DFT results

r2SCAN predicts that CaAu3 in P63/mmc has a calcium electric field gradient (Vzz) of -0.72 ×10²¹ V/m², an asymmetry parameter of the electric field gradient at Ca of 0.00, a Ca quadrupolar coupling constant CQ (absolute value) of 0.714 MHz and a highest NQR transition frequency for Ca of 0.153 MHz.

r2SCAN+rVV10 predicts that C10H13N3O7 in P21, no. 4 has a mh* along a of 5.6 m0 and a m*h,b of 24 m0.

r2SCAN gives Fe2Co2Pt3 in Cmmm, no. 65 a ħω_p (intraband, unscreened) of 5.35 eV, a minimum unscreened plasma energy over polarizations of 4.57 eV, a Q_LSP (−ε′/ε″) at 633 nm of 0.15, an αs (opaque sample) of 35 %, a fraction of daylight transmitted by a 10-nm-thick film of 15 % and a width of the energy range where the principal components of Re ε differ in sign of 0.00 eV.

r2SCAN predicts that LaIr4Sn6 in I-42m, no. 121 has a mean atoms-in-molecules (AIM) charge on La of 1.61 e, a mean atoms-in-molecules (AIM) charge on Ir of -1.20 e and a mean atoms-in-molecules (AIM) charge on Sn of 0.53 e.

r2SCAN+rVV10 gives wurtzite silver monoiodide a calculated Eg (direct) of 1.79 eV and a calculated band gap including spin-orbit coupling of 1.57 eV. Experimentally, it has a band gap of 2.8 eV and a band gap of 2.8 eV (wurtzite, 300 K).

r2SCAN predicts that Sr2ScMg3Sn4 in P-4m2, no. 115 has a n(Sc 3d) per atom summed over filled states of 1.8, a normalized first moment of the occupied Sc 3d projected density of states about EF of -1.79 eV, a n(Sn 5s) per atom summed over filled states of 1.7, a normalized first moment of the occupied Sn 5s projected density of states about EF of -7.57 eV, a n(Sn 5p) per atom summed over filled states of 3.9 and a normalized first moment of the occupied Sn 5p projected density of states about EF of -2.36 eV.

r2SCAN predicts that Sr3In2Si2 in Immm, no. 71 has a calculated bandgap of 0.00 eV.

HSE06 gives Na2PaIrO6 in C2/m, no. 12 a maximum absolute site-projected moment within Ir spheres of 0.90 Bohr magnetons and a maximum absolute site-projected moment within O spheres of 0.14 Bohr magnetons.